Formula & Space group & System & Functional & Result & expt. \\
\hline
Ba5Sb2OSe & P4/mmm & on the lattice of Ba5Bi2OSe & r2SCAN & strong-absorption onset (α = 10 μm⁻¹) 1.818 eV; reflectance at 589 nm 30.04 %; refractive index at a wavelength of 589 nm 3.190; Im(ñ) at 589 nm 0.827; refractive index at a wavelength of 193 nm 1.245; Im(ñ) at 193 nm 1.669 & - \\
Cd3PbTe4 & P-43m, No. 215 & - & PBEsol+D3(BJ) & theoretical E_g^dir 1.304 eV & - \\
In5Zn & Pmma, No. 51 & constrained to the Mg5Zn lattice & HSE06 & density of states N(E) averaged over approximately E_F ± 0.4 eV 0.406 states/eV per atom & - \\
pyrochlore Lu2V2O7 & Fd-3m & - & PBEsol & density of states N(E) averaged over approximately E_F ± 0.4 eV 0.480 states/eV per atom; spin polarization P close to the Fermi level 97.80 %; max. atomic spin moment m_s 1.002 μB & ordered moment = 0.97 μB (powder, for V, 5 K, SQUID saturation moment per V) \\
Mg2Y3In & P-3m1, No. 164 & - & PET-OMat-S (machine-learned potential) & C44 24.39 GPa; VRH Poisson's ratio 0.251; aggregate compressional wave velocity V_P 4.373 km/s; v_t (polycrystal) 2.523 km/s; θ_D from the mean sound velocity 278.0 K & - \\
SrAg2SnS3Se & P2_1, No. 4 & - & optPBE-vdW & strong-absorption onset (α = 10 μm⁻¹) 2.048 eV; reflectance at 589 nm 29.67 %; refractive index at a wavelength of 589 nm 3.303; Im(ñ) at 589 nm 0.518; refractive index at a wavelength of 193 nm 1.803; Im(ñ) at 193 nm 1.944 & - \\
BaAg2SiSe2Te2 & Fmm2 & - & PBEsol0 & theoretical VBM–CBM gap 1.84 eV & - \\
Al7NP6 & I-4m2 & - & r2SCAN & density 2.474 g/cm³; mean nearest-neighbour distance 2.282 angstrom; cell length a 3.771 angstrom; unit-cell edge length c 36.69 angstrom; average distance from the Al site to its 4 nearest neighbors 2.303 angstrom & - \\
LaFe2Ga & P6_3/mmc, No. 194 & constrained to the LaFe2Si lattice & LDA & net spin moment 0.68 μ_B/atom & - \\
WMoRuCu & Pmm2 & - & SevenNet-l3i5 (machine-learned potential) & volume per atom 14.5 Å³/atom & - \\
Mn2IrCo2PdGa2 & P-4m2 & - & r2SCAN & cell length a 4.209 angstrom; unit-cell edge length c 5.909 angstrom; density 10.56 g/cm³; mean nearest-neighbour distance 2.566 angstrom & - \\
Si3Ge4 & C2/m, No. 12 & at a pressure of 4 GPa & r2SCAN & direction-averaged hole mass m_h (harmonic mean) 0.159 m_0 & - \\